Simulation summary

cubic perovskite sodium tantalum oxide / DFT-PBEsol / VRH Poisson's ratio: 0.263 / polycrystalline longitudinal sound velocity: 7.311 km s⁻¹ / isotropic aggregate VS: 4.144 km s⁻¹ / ΘD (elastic): 593.9 K
ScHfGa₄ (F4̄3m, no. 216) / DFT-PBEsol / VRH Poisson's ratio: 0.225 / polycrystalline longitudinal sound velocity: 5.013 km s⁻¹ / isotropic aggregate VS: 2.986 km s⁻¹ / ΘD (elastic): 386.0 K
antifluorite potassium monoxide / DFT-HSE06 / VRH Poisson's ratio: 0.302 / polycrystalline longitudinal sound velocity: 4.573 km s⁻¹ / isotropic aggregate VS: 2.435 km s⁻¹ / ΘD (elastic): 289.9 K
antifluorite lithium telluride / optB88-vdW / VRH Poisson's ratio: 0.214 / polycrystalline longitudinal sound velocity: 3.911 km s⁻¹ / isotropic aggregate VS: 2.360 km s⁻¹ / ΘD (elastic): 273.0 K
LiCu3 (Pm-3m), on the lattice of AuCu3 / WC / VRH Poisson's ratio: 0.296 / polycrystalline longitudinal sound velocity: 3.795 km s⁻¹ / isotropic aggregate VS: 2.043 km s⁻¹ / ΘD (elastic): 289.6 K
beta-tungsten / DFT-r2SCAN / VRH Poisson's ratio: 0.301 / polycrystalline longitudinal sound velocity: 5.184 km s⁻¹ / isotropic aggregate VS: 2.764 km s⁻¹ / ΘD (elastic): 363.9 K [expt.: W (Im-3m): Poisson's ratio 0.27 (polycrystal, 298 K), transverse speed of sound 2963 m/s (isotropic, derived from tabulated elastic moduli), Debye temperature 383 K (compiled low-temperature limit); W (Pm-3n): longitudinal speed of sound 4.907 km/s (film, picosecond ultrasonics)]
B1 potassium hydride / AM05 / VRH Poisson's ratio: 0.191 / polycrystalline longitudinal sound velocity: 4.314 km s⁻¹ / isotropic aggregate VS: 2.665 km s⁻¹ / ΘD (elastic): 307.2 K
gallium(III) phosphide (Pa3̄, no. 205), constrained to the GaAs lattice / DFT-r2SCAN / VRH Poisson's ratio: 0.089 / polycrystalline longitudinal sound velocity: 5.344 km s⁻¹ / isotropic aggregate VS: 3.589 km s⁻¹ / ΘD (elastic): 422.5 K [expt.: unstrained GaP (F-43m): Poisson's ratio 0.305 (298 K), longitudinal speed of sound 6.32 km/s (298 K), transverse speed of sound 3.75 km/s; unstrained GaP (sphalerite, F-43m): Debye temperature 446 K]